Computed values

Within PBE+D3(BJ), Hf2PS2Cl (Pm) is found to have an average volume per atom of 22 Å^3/atom.
monoclinic BiSbSTe2 (C2/m, monoclinic) was studied in PBE+D3(BJ), where its average volume per atom equals 30 Å^3/atom.
tetragonal Na2AgCuI4 (P-42m, tetragonal) was studied in DFT-PBEsol, where its average volume per atom equals 36 Å^3/atom.
Within DFT-PBEsol, trigonal ordered Sn0.5Si0.5O2 (P321, trigonal) is found to have an average volume per atom of 20 Å^3/atom.
Within PET-MAD-S 1.6+D3(BJ) (machine-learned potential), wurtzite AlP (P63mc) is found to have an average volume per atom of 20 Å^3/atom.
trigonal CaGaGeH (P3m1, trigonal) was studied in DFT-PBE, where its average volume per atom equals 18 Å^3/atom. As measured, it has a volume of 17.90 Å³/atom (diffraction).
tetragonal Si2GeC (P-4m2, tetragonal) was studied in DFT-PBE, where its average volume per atom equals 15 Å^3/atom.
Within MACE-MPA-0 (machine-learned potential), rhombohedral Cr3Mo3Si2 (R32, rhombohedral) is found to have an average volume per atom of 13 Å^3/atom.
tetragonal MnCoAs (P4/nmm, tetragonal) was studied in DFT-PBEsol, where its average volume per atom equals 13 Å^3/atom.
Within MACE-MPA-0 (machine-learned potential), rhombohedral KRb3SeS4 (R3m, rhombohedral) is found to have an average volume per atom of 35 Å^3/atom.
Within PW91, cubic ordered TlBr0.25Cl0.75 (Pm-3m, cubic) is found to have an average volume per atom of 35 Å^3/atom.
Within DFT-r2SCAN, monoclinic In3GaTe2Se2 (C2, monoclinic) is found to have an average volume per atom of 31 Å^3/atom.